crystal  space group  case  experiment  method  calculated band gap [eV]
Sr2Mg3S5 (strontium magnesium sulfide)  C2/m, #12  -  -  DFT (r2SCAN)  2.61
Th3BiSb3 (thorium bismuth antimonide)  R3c, #161  -  -  hybrid DFT (HSE06)  0.22
RbMo3Se3  P63/m  -  -  hybrid DFT (HSE06)  0.39
Ba4ZrTi3B8O24  R-3c, #167  -  -  r²SCAN+rVV10  3.02
BaSi6N8  Imm2, #44  -  -  hybrid DFT (HSE06)  4.52
MgSn2VO6  R-3  -  -  r²SCAN+U  0.35
ScMg2Si2 (scandium magnesium silicide)  C2/m, #12  -  -  DFT (r2SCAN)  0.00
MnCu3NaTeO6  C2, #5  -  -  r²SCAN+U  1.04
beta-dicalcium silicate  -  -  -  DD-RSH-CAM  8.56
K4NaBi11Fe12O38  I-4m2  -  -  hybrid DFT (HSE06)  2.46
Zr2P3NO13  Cc, #9  start: HSE06  -  GW (G₀W₀@HSE06)  4.95
Ca10Cs4BrClF22  Amm2, #38  spin polarization neglected  -  DFT (r2SCAN)  4.77
Mn3Ir9B4 (manganese iridium boride)  P-6m2, #187  -  -  DFT (r2SCAN)  0.00
Cd5TeSe4  Imm2  -  CdSe0.8Te0.2 (alloy, P63mc): band gap = 1.56 eV (film, optical absorption)  hybrid DFT (HSE06)  1.25
NaSrSb (sodium strontium antimonide)  P63/mmc, #194  -  -  hybrid DFT (HSE06)  0.71
Cd9Br16 (cadmium bromide)  R-3, #148  -  -  hybrid DFT (HSE06)  1.09
Ti-W-Mn compound TiWMn2  Fm-3m, #225  -  -  DFT (r2SCAN)  0.00
Mo5O14Cl2  Cm, #8  -  -  r²SCAN+rVV10  1.96
Cs-Pb-Sn compound Cs4Pb8Sn  I4mm, #107  -  -  hybrid DFT (HSE06)  1.12
Cs3Au3Bi2  C2/c  -  -  hybrid DFT (HSE06)  1.69
Ba-Ni-Al compound BaNi2Al  P6/mmm, #191  -  -  DFT (r2SCAN)  0.00
Hf9Zr5Ge2O32  P1  -  -  hybrid DFT (HSE06)  5.29
Rb3K4Mg8Ga8(NO)F48·H2O  P1, #1  -  -  DFT (r2SCAN)  1.69
Li2MgHfO4  I-4m2  -  -  DFT (r2SCAN)  4.19